{"compound": "Na2SO4", "space_group": "#121", "method": "r2SCAN", "atomic volume [Å³ per atom]": 15.9, "measured": "Na2SO4 (Cmcm): volume = 12.57 Å³/atom (diffraction)"}
{"compound": "Hf2Tc3Ir", "space_group": "#194", "method": "r2SCAN", "atomic volume [Å³ per atom]": 16.6}